Calculations on PbTiO3 (space group P4mm) (+1.2% biaxial strain in the (001) plane) with vdW-DF-C09 (remark: without LO-TO splitting) yield a highest optical phonon frequency at Γ of 560 cm^-1. Experiment gives unstrained PbTiO3 (tetragonal, P4mm) a highest zone-centre phonon of 794 cm⁻¹ (single crystal, A1(LO3) mode, Raman). With DFT (PBEsol), we obtain for LaSO (space group Cmce, No. 64) (+1.5% axial strain in the [100] direction) (remark: without LO-TO splitting) a highest optical phonon frequency at Γ of 502 cm^-1. As measured, unstrained LaSO (Cmce) has a highest zone-centre phonon of 498 cm⁻¹ (powder, Raman). With EAM (force field), we obtain for MoCoNi (space group P3m1, No. 156) (remark: without LO-TO splitting) a highest optical phonon frequency at Γ of 244 cm^-1. Calculations on titanium monoaluminide (space group P-6m2, No. 187) with DFT (PBEsol) (remark: without LO-TO splitting) yield a highest optical phonon frequency at Γ of 344 cm^-1. Calculations on half-Heusler TaFeSb (space group F-43m) with MACE-MPA-0 (machine-learned potential) (remark: without LO-TO splitting) yield a highest optical phonon frequency at Γ of 189 cm^-1. Calculations on Ti6NbN7 (space group R-3m, No. 166) with DFT (PBE) (remark: without LO-TO splitting) yield a highest optical phonon frequency at Γ of 582 cm^-1. Calculations on WMoSe4 (space group P-6m2) (+1.2% biaxial strain in the (0001) plane) with DFT-LDA (remark: without LO-TO splitting) yield a highest optical phonon frequency at Γ of 346 cm^-1. With DFT (PBE), we obtain for CdCuF3 (space group P2/m) (remark: without LO-TO splitting) a highest optical phonon frequency at Γ of 521 cm^-1. Calculations on Pt4CuAl10 (space group I4/mmm, No. 139) with SevenNet-l3i5 (machine-learned potential) (remark: without LO-TO splitting) yield a highest optical phonon frequency at Γ of 257 cm^-1. With MACE-MPA-0 (machine-learned potential), we obtain for La4O3S3 (space group P2/m, No. 10) (remark: without LO-TO splitting) a highest optical phonon frequency at Γ of 377 cm^-1. Calculations on barium diazenide (space group I4/mmm, No. 139) with PET-OMAD-S (machine-learned potential) (remark: without LO-TO splitting) yield a highest optical phonon frequency at Γ of 1581 cm^-1. With MACE-MPA-0 (machine-learned potential), we obtain for Li2PbNAs (space group P4/mmm) (+1% biaxial strain in the (001) plane) (remark: without LO-TO splitting) a highest optical phonon frequency at Γ of 467 cm^-1. With MACE-MPA-0 (machine-learned potential), we obtain for HfVTiO6 (space group P3m1, No. 156) (remark: without LO-TO splitting) a highest optical phonon frequency at Γ of 588 cm^-1. Calculations on CaZn2S2Te (space group Imm2, No. 44) with MACE-MPA-0 (machine-learned potential) (remark: without LO-TO splitting) yield a highest optical phonon frequency at Γ of 280 cm^-1. Calculations on SnCdSeTe (space group R3m, No. 160) with DFT-LDA (remark: without LO-TO splitting) yield a highest optical phonon frequency at Γ of 134 cm^-1. With DFT (PBEsol), we obtain for L12 TiPt3 (space group Pm-3m) (+2.4% biaxial strain in the (001) plane, other dimensions held) (remark: without LO-TO splitting) a highest optical phonon frequency at Γ of 158 cm^-1.